First-principles data

r²SCAN gives FeNbB (space group I4_1/amd, No. 141) a volume per atom of 11.6 Å^3/atom. Experimentally, FeNbB (P-62m) has a volume of 11.22 Å³/atom (diffraction). r²SCAN gives GdNaSiSe4 (space group Pnma, No. 62) a volume per atom of 27.8 Å^3/atom. r²SCAN gives IrW2B6 (space group C2/m, No. 12) (nonmagnetic calculation) a volume per atom of 9.4 Å^3/atom. r²SCAN predicts that 1:2 ordered perovskite Ta2CaBa3O9 has a volume per atom of 14.7 Å^3/atom.